Computed values

crystal  symmetry  system  experiment  functional  remark  result
Ge$_{2}$Si$_{2}$TaW (010) surface  #38  7.0 Å film  -  PBEsol  -  mean distance to the closest neighbouring atom 2.588 Å; extent of the slab's atomic coordinates along the surface normal 5.192 Å; closest atom–atom distance 2.487 Å
GaIn$_{3}$Te$_{4}$  #121  Al dopant on a Ga site, 1 in 4  -  r2SCAN  -  a 8.582 Å; unit-cell edge length c 7.007 Å; average distance from the impurity site to the 4 nearest atoms 2.653 Å; change in average atomic volume 0.153 %
CoSb$_{3}$  #204  Ru dopant on a Co site, 12.5% Ru  -  r2SCAN  -  a 9.089 Å; average distance from the impurity site to the 6 nearest atoms 2.589 Å; change in average atomic volume 1.233 %
Al$_{3}$As$_{2}$Sb  #156  neutral Al vacancy (site 3 of 6), 48-atom cell  -  LDA  -  calculated energy gap between occupied and unoccupied states 0.000 eV
AlAs$_{2}$Ga$_{2}$P  #1  -  -  GFN1-xTB (tight binding)  -  G$_{Hill}$ 24.93 GPa; VRH Young's modulus 62.92 GPa; frequency of the highest optical mode at Γ in the computed cell 386.9 cm^-1; mixing energy relative to Ga$_{3}$PAs$_{2}$ and Al$_{3}$PAs$_{2}$ in the P3m1 structure -31.11 meV atom⁻¹; VRH Poisson's ratio 0.262; Vickers hardness (empirical model) 3.764 GPa
Se$_{2}$V  #164  -  -  r2SCAN  not the ground state  total magnetic moment per atom 0.34 Bohr magnetons per atom
MoP$_{2}$Zr  #44  -  -  PET-OMat-S (machine-learned potential)  without LO-TO splitting  ω$_{max}$(Γ) 370 cm^-1
HfSnS4  P-3m1  neutral S vacancy (next to 3 Sn), 24-atom cell, from the pure elements  -  PBE  doubtful: it includes the strain energy of another functional's geometry  formation energy E$_{f}$ 1.27 eV
AuCuSb2  P-3m1  -  -  PBE+D3(BJ)  -  DOS within ~0.2 eV of E$_{F}$ 0.422 states/eV per atom; average electron speed at the Fermi level 8.101 10⁵ m/s
Ni  Fm-3m  -  a = 3.52 Å (fcc, 298 K), density = 8.91 g/cm³ (fc cubic, 293 K)  PBEsol  -  a 3.464 Å; density ρ 9.377 g cm⁻³; mean distance to the closest neighbouring atom 2.450 Å; closest atom–atom distance 2.450 Å
WMoSi4  Cmmm  (010) surface, 3.9 Å film  -  PBEsol  -  work function φ 4.63 eV
wurtzite-derived GeMgN$_{2}$ (100) surface  -  13.9 Å film  -  PBE  -  ionization potential 4.83 eV
rhombohedral Br$_{3}$Cr  -  sheet, 3 layers  -  LDA  -  electron affinity 5.15 eV
AuCuSn$_{2}$ (10$\bar{1}$0) surface  #164  3.7 Å film  -  PBEsol  -  mean distance to the closest neighbouring atom 2.612 Å; extent of the slab's atomic coordinates along the surface normal 1.881 Å; closest atom–atom distance 2.608 Å
IrW  -  (100) film, about 11 Å thick, with Rh for the outermost Ir  -  PBEsol  -  mean distance to the closest neighbouring atom 2.651 Å; out-of-plane distance between the outermost atoms 8.797 Å; minimum distance d$_{min}$ from a substitution site to any atom in the rest of the slab 2.652 Å
GeLi$_{2}$Zn (110) surface  #216  10.8 Å film  -  PBEsol  -  calculated band gap E$_{g}$ 0.00 eV
BiSbTe$_{3}$  #160  sheet, 2 layers  -  HSEsol  doubtful  ionization potential 5.39 eV
δ-GaSe  -  sheet, 2 layers  -  PBE+D3(BJ)  -  hole effective mass (harmonic mean over directions) 2.056 m₀
Al$_{4}$Ba (100) surface  #139  4.5 Å film  -  PET-OMat-S (machine-learned potential)  -  surface energy γ 0.74 J m-2
Mo$_{2}$S$_{3}$Se$_{5}$Ta$_{2}$  -  sheet  -  r2SCAN  -  work function φ 5.70 eV
Fe$_{6}$Mn  #12  -  -  SevenNet-l3i5 (machine-learned potential)  without LO-TO splitting  ω$_{max}$(Γ) 308 cm^-1
C$_{4}$Ta$_{2}$TiV (010) surface  #12  4.6 Å film  -  r2SCAN  -  calculated band gap E$_{g}$ 0.00 eV
W3MoS8  Imm2  neutral S vacancy (site 3 of 4), 24-atom cell  Mo0.25W0.75S2 (alloy, P63/mmc): band gap = 2.27 eV (1 layer, 300 K, scanning tunnelling spectroscopy)  PBE0@PBE  -  calculated largest gap near E$_{F}$ 1.612 eV; calculated energy gap between occupied and unoccupied states 1.612 eV
Pb$_{2}$SnSr  #123  -  -  WC  doubtful: the cell and its end members may not have kept one structure  mixing energy relative to SrPb$_{3}$ and SrSn$_{3}$ in the Pm$\bar{3}$m structure 3.579 meV atom⁻¹
Ag$_{2}$AlSbSr  #107  Ba dopant on a Sr site, 1 in 5  -  PBEsol  doubtful: it includes the strain energy of another functional's geometry  ΔE$_{sub}$ -0.06 eV
GePd$_{2}$Si  #26  -  -  PBEsol  -  density ρ 8.573 g cm⁻³; mean distance to the closest neighbouring atom 2.451 Å; a 3.517 Å; unit-cell parameter b 6.146 Å; unit-cell edge length c 5.620 Å; mean interatomic distance between silicon and its 8 nearest neighbouring atoms 2.610 Å
Cl$_{3}$CsMg  #194  -  -  PBEsol  -  heat of formation -2.05 eV per atom
zinc-blende GeSi (110) surface  -  5.9 Å film, hydrogen-capped  -  optB88-vdW  -  electron affinity 3.16 eV
O$_{4}$TiW (100) surface  #119  3.9 Å film  -  PBE  -  surface energy γ 0.69 J m-2
AlGeNa (100) surface  #129  8.4 Å film  -  r2SCAN  -  electron affinity 3.12 eV
LaNi2Si  R-3m  -  -  PBEsol  -  DOS within ~0.2 eV of E$_{F}$ 0.706 states/eV per atom; average electron speed at the Fermi level 4.258 10⁵ m/s
HLi$_{4}$N (110) surface  #88  5.1 Å film  -  r2SCAN  -  electron affinity 1.42 eV